DFT results

DFT-PBEsol gives ScNi (R-3m) a volume of 15 Å³ per atom. Experiment gives ScNi (Pm-3m) a volume of 15.94 Å³/atom (diffraction).
Stillinger-Weber (force field) gives hexagonal ordered Zn0.25Cd0.75S (P6_3mc, no. 186) a volume of 24 Å³ per atom.
hybrid DFT (HSE06) predicts that trigonal Al4N3P (P3m1, no. 156) (at 6 GPa) has a volume of 12 Å³ per atom.
DFT (r2SCAN) predicts that Li2CdSnSe4 (I-42m) has a volume of 26 Å³ per atom. As measured, Li2CdSnSe4 (Pna21) has a volume of 25.80 Å³/atom (293 K, diffraction).
DFT (r2SCAN) predicts that monoclinic ordered SrZn0.5Cd0.5OTe (Cm, no. 8) has a volume of 25 Å³ per atom.
DFT (r2SCAN) predicts that trigonal Si3C (P-3m1, no. 164) (+3% uniaxial strain along [11-20]) has a volume of 15 Å³ per atom.
DFT (r2SCAN) predicts that Fe4ZnGa3Al4 (Imm2) has a volume of 12 Å³ per atom.
SevenNet-0 (machine-learned potential) predicts that monoclinic Co2Fe (C2/c, no. 15) (+1.2% uniaxial strain along [010]) has a volume of 11 Å³ per atom.
HISS gives Ti6AuTe2 (P-62m) a volume of 18 Å³ per atom.
DFT (r2SCAN) predicts that RbCsSc2S4 (P-6m2) has a volume of 25 Å³ per atom.
vdW-DF3-opt1 gives tetragonal Sc3Ir2Cu (P4/mmm, no. 123) a volume of 16 Å³ per atom.
r2SCAN+D3(BJ) gives orthorhombic LiSbS2 (Pnma, no. 62) a volume of 22 Å³ per atom.